Calculated properties

r2SCAN meta-GGA predicts that Cu3SbSe4 [I-42m] (+1% uniaxial strain along [001]) has an average volume per atom of 22.7 Å³ per atom. As measured, unstrained Cu3SbSe4 (I-42m) has a volume of 22.59 Å³/atom (diffraction).

r2SCAN meta-GGA gives Y2ZnSnO6 [C2/m] an average volume per atom of 12.4 Å³ per atom.